DFT results

Formula & Space group & Functional & Result & experiment \\
\hline
Cs$_2$O$_6$Pu$_3$ & C2/m & r²SCAN+U & saturation magnetization 0.70 T & - \\
K$_2$NpSe$_4$Y & P2/m & r²SCAN+rVV10 & saturation magnetization 0.20 T & - \\
CoV$_2$O$_6$ (cobalt(II) metavanadate) & C2/c & r²SCAN+U & saturation magnetization 0.29 T & CoV2O6 (P-1): saturation moment per atom = 0.3556 μB (single crystal, in a saturating field, magnetisation) \\
C$_{18}$H$_{32}$CuN$_2$O$_{16}$ & P$\bar{1}$ & r²SCAN+rVV10 & saturation magnetization 0.020 T & - \\
LiO$_2$ (lithium superoxide) & P2$_1$/c & r2SCAN & saturation magnetization 0.37 T; spin polarization at the Fermi level -100 % & - \\
Br$_8$CsMnPb$_2$ & P$\bar{1}$ & r²SCAN+U+rVV10 & saturation magnetization 0.12 T; spin polarization at the Fermi level 100 % & - \\
NpO$_8$RbS$_2$ & P2$_1$/c & r2SCAN & saturation magnetization 0.27 T & - \\
YScNi & C2/m & r2SCAN & saturation magnetization 0.056 T; spin polarization at the Fermi level 7 % & - \\
C$_2$NaO$_6$Rb$_2$ & R$\bar{3}$m & r2SCAN & saturation magnetization 0.072 T; spin polarization at the Fermi level -100 % & - \\
Ni$_4$PtRh$_4$ & I4/mmm & r2SCAN & saturation magnetization 0.79 T; spin polarization at the Fermi level -31 % & - \\
Br$_6$In$_2$RbU & R3 & r²SCAN+U & saturation magnetization 0.085 T & - \\
Cl$_6$In$_3$Pu & P2$_1$/c & r²SCAN+U & saturation magnetization 0.18 T & - \\
ClEu$_2$H$_3$ & P$\bar{3}$m1 & r2SCAN & saturation magnetization 1.73 T & - \\
BaCa3Rh & Pmma & r2SCAN & saturation magnetization 0.037 T; spin polarization at the Fermi level 13 % & - \\
EuInNi$_5$ & R$\bar{3}$m & r2SCAN & saturation magnetization 0.61 T; spin polarization at the Fermi level 50 % & - \\
K$_4$NaO$_{12}$Pu$_3$ & C2/m & r²SCAN+U & saturation magnetization 0.11 T & - \\
CdCl$_6$CrIn$_2$ & I4/m & r²SCAN+U+rVV10 & saturation magnetization 0.18 T & - \\
Br$_6$RbSrU & P$\bar{3}$1c & r²SCAN+U & saturation magnetization 0.092 T & - \\
AlB$_6$Cr$_4$ & Cmmm & r2SCAN & saturation magnetization 0.34 T; spin polarization at the Fermi level 45 % & - \\
HfNi$_{15}$Zn$_4$ & P4/mmm & r2SCAN & saturation magnetization 0.30 T; spin polarization at the Fermi level -64 % & - \\
B$_2$FeO$_6$Pb & R$\bar{3}$ & r²SCAN+U & saturation magnetization 0.44 T; spin polarization at the Fermi level -26 % & - \\
IrMnRh$_4$ & Cmmm & r2SCAN & saturation magnetization 0.28 T; spin polarization at the Fermi level 31 % & - \\
NaBa2CeF8 & I-4m2 & r²SCAN+U & saturation magnetization 0.055 T & - \\
Ba$_4$Cr$_2$NbS$_9$ & P321 & r2SCAN & saturation magnetization 0.050 T & - \\